| Compound | Space group | Method | Mean atomic volume [Å³/atom] | experimental value |
|---|---|---|---|---|
| FeNbI4F2 | C2/m | r²SCAN | 30 | - |
| Pa | R-3m | optB86b-vdW | 25 | Pa (I4/mmm): volume 24.94 Å³/atom (diffraction) |
| Hf3RhIr2Al3 | P-62m | r²SCAN | 17 | - |
| CsRuAs | P4/nmm | GGA-PBEsol | 27 | - |
| Cd4OF6 | P42/nmc | r²SCAN | 14 | volume 13.82 Å³/atom (293 K, diffraction) |
| Cs3AlF6 | Fm-3m | GGA-PBE | 21 | volume 20.26 Å³/atom (diffraction) |
| SrGaSi | P-6m2 | r²SCAN | 24 | - |
| Zn2AlSn7 | P-1 | r²SCAN | 30 | - |
| RbSn3As3 | Pnma | r2SCAN+rVV10 | 30 | - |
| TiAl | Pmma | r²SCAN | 16 | - |
| BaY2ZnO5 | Pnma | r²SCAN | 14 | volume 13.81 Å³/atom (diffraction) |
| Eu2In | Pnma | GGA-PBE | 34 | volume 35.63 Å³/atom (diffraction) |